Calculated properties

Ru (Fm-3m), (111) surface, 8.8 Å film / r2SCAN / calculated bandgap energy: 0.00 eV [experiment: bulk Ru (hexagonal, P63/mmc): band gap = 0 eV (a metal, no gap)]
MoGeSi (P21/m), (010) surface, 6.8 Å film / PBEsol / workfunction: 4.64 eV
ordered Al₀.₇₅In₀.₂₅P₀.₅Sb₀.₅ (Cm) / PBE / electron effective mass: 0.26 m_e
ferroelectric lithium tantalate(112̄0) surface (R3c), 10.4 Å thick film / PBEsol / calculated bandgap energy: 3.51 eV [experiment: bulk LiTaO3 (R3c): band gap = 4.7 eV]
Cd1 Ga2 Ge1 O8 Zn2 (Cm) / PBE (remark: doubtful) / directionally averaged hole effective mass (harmonic mean): 2.408 m_e
ordered Ga₁.₅Al₀.₅O₃ (Cm), Pb_Ga (site 2 of 3), 1-in-9 replacement / HSE06 (remark: doubtful) / calculated largest energy gap near the Fermi level: 1.353 eV / net μ_spin per cell: 1 Bohr magnetons [experiment: Ga1.5Al0.5O3 (alloy, monoclinic beta, C2/m): band gap = 5.15 eV (film, XPS energy loss onset)]
Bi2 Sb1 Sc1 Te6 (Cm), ultrathin sheet, 2-layer stack / PBE (remark: doubtful) / CBM depth below vacuum: 3.94 eV
N2 Sc1 Y1(110) surface (P4/mmm), 11.7 Å thick film / PBEsol / workfunction: 3.26 eV
cobalt ditelluride (Pnnm), Zn_Co, 1-in-8 replacement / PBEsol / mean density of states in a window of roughly ±0.4 eV centred on E_F: 0.670 states/eV per atom
Th2Ga (I4/mcm) / r²SCAN+D4 / mean density of states in a window of roughly ±0.4 eV centred on E_F: 0.969 states/eV per atom
S4 Sn1 Zr1, (110)-oriented film, film thickness ~8 Å, {100}-oriented with respect to the parent cubic axes, Se in place of the outermost S / r2SCAN / calculated smallest valence-to-conduction band gap at the same k-point: 0.998 eV
TaNbN2 (C2) / PBEsol (remark: doubtful) / electron effective mass: 0.46 m_e
Mo1 S1 Se1 (P3̄m1), As_Se, 1-in-8 replacement / GFN1-xTB (tight binding) / calculated largest energy gap near the Fermi level: 0.861 eV / calculated HOMO-LUMO energy gap ΔE_HL: 0.000 eV [experiment: Mo1 S1 Se1 (P3m1): optical gap = 1.78 eV (film, 1 layer, 0 K, photoluminescence of the neutral exciton)]
S10 Sn4 V1 (C2/m), ultrathin sheet, layer number N = 1 / PET-OMat-S+D3(BJ) (machine-learned potential) / cleaving energy: 0.34 J m⁻²
ordered Ba₀.₅Ca₀.₅ZrO₃ (Fm3̄m) / LDA / electron effective mass: 0.51 m_e
copper gallium oxide (R3m), ultrathin sheet, layer number N = 1 / LDA / calculated bandgap energy: 0.00 eV [experiment: bulk CuGaO2 (delafossite): optical gap = 3.6 eV (direct absorption edge)]
Ag1 Al6 Nb4 Si3 Zn2 (Pmm2) / PBE (remark: doubtful: the cell and its end members may not have kept one structure) / formation energy referenced to the Pmm2 phases of Nb₄Zn₃Al₆Si₃ and Nb₄Ag₃Al₆Si₃: 22.63 meV/atom
ordered GaTe₀.₂₅Se₀.₂₅S₀.₅ (P3m1), Br_Te, 1-in-4 replacement / PBE+D3(BJ) / energy of substitution: -0.18 eV
Heusler FeCo₂Ge(110) surface (Fm3̄m), 8.1 Å thick film / PBEsol / mean density of states in a window of roughly ±0.2 eV centred on E_F: 0.571 states/eV per atom / spin polarisation of the electronic states near the Fermi level: -23.10 % / maximum site-projected spin moment: 2.946 Bohr magnetons
Al1 N1 Sc3 (Pm3̄m) / PBEsol / unit-cell edge length a: 4.375 Å [experiment: a = 4.4 Å (cubic)]
θ-CuGa₂ / PBEsol / unit-cell edge length a: 2.814 Å / lattice constant c: 5.772 Å [experiment: a = 2.83, c = 5.839 Å (θ, tetragonal)]
MoGeO4 (Cmmm), (010) surface, 10.1 Å film / PBE (remark: not the ground state) / maximum site-projected spin moment: 1.226 Bohr magnetons
Se8 Ta1 W2 Zr1 (Pmm2) / PBE+D3(BJ) / atomic volume: 21.2 Å³ per atom
MnP-type WP (Pnma), (100) surface, 5.7 Å film / PBE / specific surface energy: 2.21 J m⁻²